Calculated properties

WHfSe₄ [#10], (001) in-plane biaxial strain of +2.25%, no out-of-plane cell relaxation by rVV10 -> electronic density of states near the Fermi level (within about 0.2 eV) 0.627 states/eV per atom, strain-induced change in total energy 9.675 meV/atom, average in-plane normal stress (+ tensile, − compressive) 2.802 GPa
Ir₃FeHf₂ [#65], uniaxial strain ε = +1.5% along [001] by r2SCAN meta-GGA -> calculated band gap 0.00 eV
Pt₂NbTaSe₆Te₂ [#156] by rVV10 -> formation energy from the elements -0.42 eV/atom
CH7P7O4 [Pc] by rVV10 -> cell volume per atom 14.7 A^3/atom
C8H9N3O2Se2 [P-1] by BEEF-vdW -> formation energy from the elements -0.01 eV/atom
ZnBeSeTe [#17] by HSE06 hybrid DFT -> calculated band gap 2.43 eV
SnMg₃SrN₄ [#8] by WC -> effective mass of electrons 0.15 m_e
InCuBr₄ [#82] by r²SCAN-L (remark: doubtful: it relaxed to a cell whose proportions differ from the given one's by over 8%) -> cell volume per atom 31.2 A^3/atom
CsH₃Cu₂S₂O₁₀ [#12] by r2SCAN meta-GGA -> density 3.582 g/cm³, nearest-neighbor distance averaged over all atoms 1.489 Å, a 8.960 Å, b 6.277 Å, lattice constant c 8.723 Å, cell angle beta (conventional cell) 113.0 degrees
WNa₂F₆ [#71] by LDA+U -> electronic density of states near the Fermi level (within about 0.2 eV) 1.003 states/eV per atom
half-Heusler PtTiGe by rSCAN -> directional harmonic mean hole mass ⟨1/mh*⟩⁻¹ 0.623 m_e
AlKO₂ [#61], biaxially strained by +1.6% in the (001) plane by r2SCAN meta-GGA -> largest O–ligand distance in the first coordination shell 1.767 Å, out-of-plane strain ε⊥ for the (001) orientation -1.413 %
BiScSeTe₂ [#166] by DFT-LDA -> calculated Eg (direct) 0.637 eV
LaCrO3 [R-3c] by DFT (PBEsol) -> a 5.478 Å, lattice constant c 13.12 Å, density 6.981 g/cm³, nearest-neighbor distance averaged over all atoms 2.043 Å, smallest first-neighbour distance of lanthanum 2.417 Å, largest La–ligand distance in the first coordination shell 2.718 Å [measured: a = 5.53, c = 13.354 Å (diffraction); LaCrO3 (perovskite, Pnma): density = 6.74 g/cm³]
Mn₂Cd₂SSe₃ [#1], uniaxial strain ε = +2.4% along [001] by r2SCAN meta-GGA -> cell volume per atom 26.2 A^3/atom
Y4AgZn [P4/mmm] by vdW-DF-C09 -> calculated band gap 0.00 eV